With HISS, we obtain for C18H8N4Te2 (C2/m) (under biaxial strain of +1% in the (001) plane) a calculated band gap of 0.00 eV.
Calculations on Al2AuPd (C2/m) with DFT-HSE06 (remark: doubtful: it includes the strain energy of another functional's geometry) yield a formation energy of -0.67 eV/atom.
Calculations on Ni5Co2Sn (I4/mmm) with DFT-PBEsol (remark: without LO-TO splitting) yield a highest zone-center phonon of 281 cm-1.
As measured, unstrained GaN (hexagonal, P63mc) has a hole mass of 0.8 m_e (300 K). Calculations on zinc-blende gallium mononitride ([110] axis strained by +1.6%, remaining dimensions unchanged) with GLLB-SC yield a hole mass (harmonic mean over directions) of 0.419 m_e.
In experiments on Ag3PS4 (Pmn21), the optical gap is 2.43 eV (at room temperature, by diffuse reflectance). With DFT-HSE06, we obtain for silver orthothiophosphate (I-42m) a calculated smallest direct gap of 2.524 eV.
Calculations on Cd6S5Te (R3) (pressurized to 6 GPa) with Stillinger-Weber (force field) yield a volume of 23.9 Å³/atom.
With DFT-HSE06, we obtain for Hg2PbTe3 (P-3m1) (pressurized to 2 GPa) a density of states within about 0.2 eV of the Fermi level of 0.207 states/eV per atom.
Calculations on GaB4As3PSb (P1) (+2% biaxial strain in the (100) plane, other dimensions held) with TM yield a calculated band gap of 0.86 eV.
With HISS, we obtain for IrCo2AgAl4 (C2/m) (R-3m order) a density of states within about 0.4 eV of the Fermi level of 0.326 states/eV per atom.
Calculations on GaAl5P5As (P3m1) (-1.2% biaxial strain in the (0001) plane) with DFT-HSE06 yield a lattice constant a of 3.844 Å, a lattice constant c of 19.18 Å, a density of 2.938 g/cm³, a mean distance to the nearest neighbour of 2.363 Å, a shortest distance from Ga to its first shell of neighbours of 2.358 Å and a longest distance from Ga to its first shell of neighbours of 2.448 Å.
With rev-vdW-DF2, we obtain for FeI4Li (P2/m) (alternating spin-up and spin-down (010) planes) a largest spin moment on one atom of 3.361 μB and an energy relative to the ferromagnetic start of -86.16 meV per Fe atom.
Calculations on Ag4AlGaY6 (C2/m) (under biaxial strain of +0.8% in the (010) plane) with DFT-r2SCAN yield a density of states within about 0.4 eV of the Fermi level of 0.732 states/eV per atom, an energy relative to the unstrained cell of 1.182 meV/atom and a mean in-plane stress, positive in tension of 0.886 GPa.
With EAM (force field), we obtain for FePt2Pd (Pmmm) a shear modulus (Hill average) of 66.55 GPa, a Young's modulus (Hill average) of 183.7 GPa, a Poisson's ratio (Hill average) of 0.380, a longitudinal speed of sound in a polycrystal of 4.551 km/s, a transverse speed of sound in a polycrystal of 2.002 km/s and an elastic Debye temperature of 280.4 K.
With DFT-HSE06, we obtain for C6MoSi2Ta2W (Cm) a volume of 12.2 Å³/atom.
With PBEsol+DMFT, we obtain for Sc5RhPd4 (P4/mmm) a largest lasting moment of a d shell in the paramagnet of 0.072 μB, a largest instantaneous moment of a d shell of 1.196 μB and a mass enhancement of the quasiparticles of 1.020.
Calculations on AlAs2Ga4Sb3 (Imm2) (under biaxial strain of -1% in the (100) plane) with PET-OMAD-S (machine-learned potential) yield a volume of 25.8 Å³/atom.
With DFT-r2SCAN, we obtain for Sc6WO12 (R-3) (+2.4% biaxial strain in the (0001) plane, other dimensions held) (remark: doubtful: two programs disagree under PBEsol) an energy relative to the unstrained cell of 14.80 meV/atom.
Calculations on In2Se3Y7 (C2/m) with DFT-r2SCAN yield a density of states within about 0.4 eV of the Fermi level of 0.757 states/eV per atom.
Calculations on Sc5Bi4Te (I4/mmm) with BEEF-vdW yield a density of states within about 0.2 eV of the Fermi level of 0.352 states/eV per atom.
Calculations on NbRh7 (Fm-3m) with RPA@PBEsol (remark: doubtful: it includes the strain energy of another functional's geometry) yield a formation energy of -0.25 eV/atom.
With r2SCAN+rVV10, we obtain for H4O2SSeSi2 (Pc) a hole mass (harmonic mean over directions) of 2.761 m_e.
With DFT-PBEsol, we obtain for Ti2Sn (P63/mmc) (+3% uniaxial strain along [11-20]) a density of states within about 0.2 eV of the Fermi level of 0.657 states/eV per atom, an energy relative to the unstrained cell of 8.300 meV/atom and a uniaxial stress, positive in tension of 4.945 GPa.
With DFT-r2SCAN, we obtain for AgB2LiS4 (I-4) a formation energy of -0.64 eV/atom.
Calculations on C2ClNO (P-1) (pressurized to 1.5 GPa) with HSE06+D3 yield a volume of 16.1 Å³/atom.
With DFT-r2SCAN, we obtain for Al7Cu4NiRh2 (C2/m) a formation energy of -0.57 eV/atom.
Calculations on Ga7N5P2 (R3m) with DFT-PBEsol yield a density of states within about 0.4 eV of the Fermi level of 0.078 states/eV per atom.
With SevenNet-l3i5 (machine-learned potential), we obtain for Hg5Se5TeZn (Pmm2) a bulk modulus of 43 GPa.
With DFT-PBEsol, we obtain for NiPSbZr2 (P63/mmc) (under biaxial strain of +3.6% in the (0001) plane) a calculated band gap of 0.00 eV.
With DFT (LDA), we obtain for FeWP2 (P-6m2) (remark: doubtful: it includes the strain energy of another functional's geometry) a formation energy of -0.57 eV/atom.
With DFT-r2SCAN, we obtain for Cd2HgTe5Zn2 (R3m) a formation energy of -0.47 eV/atom.
Calculations on VPd2Ge (I4/mmm) with OFR2 (remark: not the ground state) yield a magnetic moment of 0.30 μB/atom.
Calculations on CaF6NaY (P3) with r2SCAN+rVV10 yield a calculated smallest direct gap of 8.364 eV.